Relaxed structures from a DFT study of Fe on Te's site in TeO2 (P41212)

They can include metastable forms and reference structures, such as a clean host or a free molecule. Learned potentials proposed many of the starting structures, and made any amorphous part.

A periodic cell (FeO32Te15, charge +4), relaxed in DD-RSH-CAM with forces of up to 0.15 eV/Å left:
48
Lattice="-9.6885 0 0 0 -9.6885 0 -4.8443 -4.8443 7.7035" pbc="T T T"
Te -9.476 -4.777 0.019
O -0.905 -9.025 0.194
O -8.259 -1.288 0.313
Te -4.585 -9.276 0.416
O -2.952 -5.685 0.578
O -3.395 -1.046 0.645
O -7.937 -5.986 0.713
O -9.444 -8.662 0.767
O -8.877 -3.62 1.418
O -4.302 -3.475 1.356
Te -7.468 -2.373 1.548
O -4.115 -7.988 1.59
O -5.63 -10.004 1.963
Te -2.425 -6.745 1.996
Te -2.724 -2.244 1.99
Te -7.358 -6.999 2.159
O -11.088 -10.553 2.529
O -10.851 -5.298 2.537
O -6.06 -5.718 2.69
O -8.179 -11.449 3.258
O -3.823 -11.43 3.392
O -8.64 -6.64 3.426
O -3.514 -6.276 3.44
Te -4.857 -9.728 3.731
Te -10.037 -9.724 3.803
Te -4.892 -4.89 3.939
Te -9.8 -5.036 4.066
O -11.541 -8.615 4.317
O -6.405 -8.347 4.307
O -6.709 -3.791 4.325
O -11.266 -3.687 4.547
O -5.886 -10.878 4.806
Te -7.447 -11.967 4.983
O -10.089 -10.87 5.211
O -10.487 -6.252 5.273
O -5.217 -5.868 5.523
Te -12.002 -7.489 5.742
Te -7.033 -7.495 5.843
O -13.37 -3.962 6.005
Te -11.855 -12.529 6.053
O -8.369 -8.863 6.244
O -13.279 -9.167 6.284
O -8.722 -13.739 6.519
O -10.946 -8.067 7.145
Fe -4.55 -5.027 7.103
O -5.907 -8.049 7.2
O -11.149 -13.587 7.516
Te -9.438 -9.493 7.666

A periodic cell (FeO32Te15, charge +4, net moment 6 μB), relaxed in DD-RSH-CAM with forces of up to 0.31 eV/Å left:
48
Lattice="-9.6885 0 0 0 -9.6885 0 -4.8443 -4.8443 7.7035" pbc="T T T"
Te -9.462 -4.77 0.018
O -1.189 -8.891 0.195
Te -4.605 -9.287 0.404
O -8.159 -1.277 0.445
O -2.93 -5.688 0.584
O -7.995 -6.076 0.672
O -3.389 -1.03 0.666
O -9.806 -8.553 0.824
O -8.812 -3.655 1.413
O -4.278 -3.477 1.363
O -4.182 -7.947 1.539
Te -7.37 -2.441 1.591
O -5.627 -10.031 1.971
Te -2.446 -6.763 2.01
Te -2.708 -2.241 1.994
Te -7.324 -6.988 2.147
O -11.046 -10.557 2.508
O -10.837 -5.34 2.527
O -6.079 -5.64 2.626
O -8.13 -11.46 3.264
O -3.787 -11.429 3.41
O -8.599 -6.652 3.418
O -3.546 -6.271 3.432
Te -4.852 -9.727 3.733
Te -10.005 -9.72 3.782
Te -4.918 -4.854 3.922
Te -9.799 -5.054 4.057
O -11.525 -8.655 4.341
O -6.38 -8.345 4.307
O -6.705 -3.787 4.337
O -11.281 -3.745 4.534
O -5.869 -10.875 4.808
Te -7.439 -11.952 4.994
O -9.993 -10.882 5.172
O -10.467 -6.297 5.25
O -5.273 -5.864 5.461
Te -11.98 -7.506 5.75
Te -7.008 -7.462 5.832
Te -11.845 -12.547 6.038
O -13.417 -3.835 6.034
O -13.252 -9.184 6.282
O -8.314 -8.857 6.277
O -8.755 -4.098 6.493
Fe -4.531 -5.108 7.14
O -10.937 -8.056 7.172
O -5.836 -7.959 7.18
O -11.18 -13.652 7.503
Te -9.393 -9.504 7.672

A periodic cell (FeO32Te15, charge +3, net moment 3 μB), relaxed in DD-RSH-CAM with forces of up to 0.39 eV/Å left:
48
Lattice="-9.6885 0 0 0 -9.6885 0 -4.8443 -4.8443 7.7035" pbc="T T T"
Te -4.695 -9.563 0.073
O -7.924 -5.914 0.513
O -8.411 -1.172 0.497
O -3.155 -1.135 0.506
O -3.287 -6.023 0.553
O -9.083 -3.643 1.401
O -4.103 -3.514 1.414
O -4.17 -8.473 1.474
O -8.752 -8.312 1.519
Te -7.736 -2.242 1.828
Te -7.497 -6.991 1.941
Te -2.556 -2.135 1.934
Te -2.651 -7.126 1.968
O -6.213 -10.418 2.442
O -11.003 -10.278 2.384
O -6.026 -5.689 2.431
O -10.975 -5.641 2.461
O -8.736 -11.439 3.311
O -3.671 -11.273 3.347
O -3.674 -6.629 3.416
O -8.453 -6.505 3.425
Te -9.903 -9.841 3.812
Te -5.153 -9.996 3.855
Te -9.894 -5.058 3.851
Te -5.004 -5.068 3.893
O -11.472 -8.521 4.289
O -11.335 -3.583 4.273
O -6.406 -8.498 4.365
O -6.596 -3.894 4.39
O -10.493 -6.126 5.242
O -5.591 -11.051 5.268
O -10.505 -10.855 5.292
O -5.413 -6.141 5.349
Te -11.969 -7.497 5.734
Te -11.821 -12.331 5.762
Te -6.967 -7.395 5.782
Te -7.091 -12.585 5.875
O -13.315 -9.019 6.232
O -13.18 -3.876 6.153
O -8.349 -8.935 6.29
O -8.49 -4.245 6.305
O -10.863 -8.133 7.144
O -6.024 -13.259 7.206
O -10.777 -12.784 7.201
O -5.972 -7.999 7.209
Te -14.4 -9.547 7.639
Fe -14.094 -14.098 7.683
Te -9.407 -9.409 7.699

A periodic cell (FeO32Te15, charge +5, net moment 5 μB), relaxed in DD-RSH-CAM with forces of up to 0.16 eV/Å left:
48
Lattice="-9.6885 0 0 0 -9.6885 0 -4.8443 -4.8443 7.7035" pbc="T T T"
Te -9.4 -4.628 0.17
O -0.593 -8.857 0.376
O -3.05 -6.165 0.4
O -3.238 -1.242 0.544
O -8.111 -6.168 0.647
O -9.199 -9.194 0.994
O -4.134 -8.454 1.466
O -4.06 -3.784 1.489
O -8.98 -3.76 1.764
Te -2.608 -7.087 1.946
Te -2.626 -2.238 2.025
Te -7.434 -7.058 2.106
Te -7.579 -2.302 2.262
O -11.095 -5.474 2.421
O -1.778 -10.198 2.576
O -6.371 -5.554 2.635
O -6.291 -10.497 2.782
O -8.927 -11.103 3.147
O -3.855 -6.429 3.201
O -8.807 -6.779 3.315
O -3.876 -11.628 3.383
Te -10.155 -9.632 3.703
Te -4.923 -4.947 3.675
Te -9.972 -5.11 3.833
O -7.243 -3.201 3.93
Te -5.06 -10.096 4.077
O -11.132 -3.381 4.156
O -11.78 -8.344 4.426
O -6.338 -8.495 4.525
O -10.926 -5.982 5.214
O -10.516 -10.627 5.252
O -5.355 -5.722 5.317
Te -7.619 -11.892 5.543
O -5.826 -11.244 5.48
Te -11.734 -12.225 5.674
O -13.175 -3.717 5.87
Te -11.774 -7.498 6.04
Te -6.98 -7.532 5.96
O -8.059 -9.08 6.431
O -7.692 -13.495 6.554
O -12.845 -8.952 6.719
Fe -4.339 -5.04 6.803
O -10.544 -12.715 6.965
O -10.313 -7.858 7.038
O -12.714 -6.365 7.097
O -5.678 -7.8 7.255
Te -9.177 -14.259 7.627
Te -9.375 -9.561 7.685

A periodic cell (FeO32Te15, charge +4), relaxed in DD-RSH-CAM with forces of up to 0.23 eV/Å left:
48
Lattice="-9.6885 0 0 0 -9.6885 0 -4.8443 -4.8443 7.7035" pbc="T T T"
Te -9.457 -4.583 0.05
Te -4.883 -4.643 0.138
O -3.07 -0.943 0.377
O -7.96 -5.913 0.527
O -3.243 -5.672 0.492
O -8.1 -1.149 0.774
O -4.144 -8.203 1.17
Fe -9.353 -9.779 1.252
O -4.203 -3.331 1.266
O -8.848 -3.501 1.445
O -8.965 -8.215 1.652
Te -2.609 -6.961 1.688
Te -2.631 -2.182 1.673
Te -7.391 -7.019 1.897
Te -7.195 -2.388 1.876
O -6.054 -10.369 2.301
O -10.511 -10.342 2.25
O -10.865 -5.592 2.34
O -5.825 -5.454 2.3
O -3.493 -11.18 3.156
O -3.535 -6.588 3.229
O -8.297 -6.349 3.367
O -8.047 -11.675 3.61
Te -4.985 -9.842 3.717
Te -9.871 -5.061 3.822
Te -4.815 -5.071 3.786
Te -9.697 -9.5 4.424
O -6.452 -3.994 4.424
O -11.557 -3.846 4.434
O -6.626 -8.716 4.458
O -11.383 -8.706 4.626
O -5.515 -11.179 4.923
O -5.32 -6.36 5.047
O -10.382 -6.313 5.095
Te -7.173 -12.224 5.235
O -10.266 -11.119 5.165
Te -11.836 -12.151 5.595
Te -6.868 -7.316 5.647
Te -12.02 -7.344 5.816
O -8.926 -9.023 6.136
O -8.605 -4.007 6.058
O -13.273 -8.897 6.307
O -11.067 -12.853 7.112
O -6.013 -7.901 7.182
O -5.162 -14.253 7.274
O -6.199 -13.682 7.304
O -11.048 -7.741 7.333
Te -9.538 -14.245 7.556

A periodic cell (FeO32Te15, charge +4, net moment 2 μB), relaxed in DD-RSH-CAM with forces of up to 0.18 eV/Å left:
48
Lattice="-9.6885 0 0 0 -9.6885 0 -4.8443 -4.8443 7.7035" pbc="T T T"
Te -9.455 -4.585 0.115
Te -4.796 -4.748 0.235
O -3.061 -0.805 0.356
O -8.071 -5.959 0.495
O -3.122 -5.692 0.549
O -7.866 -1.222 0.689
Fe -9.333 -9.99 1.202
O -4.231 -8.085 1.174
O -4.097 -3.305 1.175
O -8.759 -3.529 1.47
Te -2.569 -2.032 1.61
O -9.033 -8.272 1.654
Te -2.601 -6.994 1.798
Te -7.07 -2.437 1.833
Te -7.558 -7.139 1.851
O -10.692 -10.719 2.134
O -5.686 -5.318 2.22
O -5.988 -10.35 2.322
O -10.834 -5.628 2.377
O -3.425 -11.249 3.165
O -3.539 -6.515 3.308
O -8.309 -6.406 3.379
O -8.053 -11.625 3.5
Te -4.997 -9.848 3.788
Te -4.829 -4.998 3.813
Te -9.851 -5.09 3.867
O -6.564 -3.993 4.387
O -11.542 -3.868 4.419
Te -9.746 -9.493 4.508
O -6.561 -8.748 4.567
O -11.426 -8.697 4.703
O -5.514 -11.243 4.913
O -5.383 -6.322 5.034
Te -7.281 -12.175 5.148
O -10.294 -11.134 5.214
O -10.369 -6.329 5.156
Te -11.882 -12.169 5.549
Te -6.899 -7.279 5.677
Te -12.026 -7.335 5.915
O -8.892 -9.059 6.122
O -8.691 -3.915 6.066
O -13.359 -8.846 6.335
O -5.058 -4.437 7.006
O -6.045 -13.503 7.132
O -11.187 -12.862 7.116
O -6.079 -7.725 7.293
O -11.048 -7.86 7.391
Te -9.608 -14.154 7.576
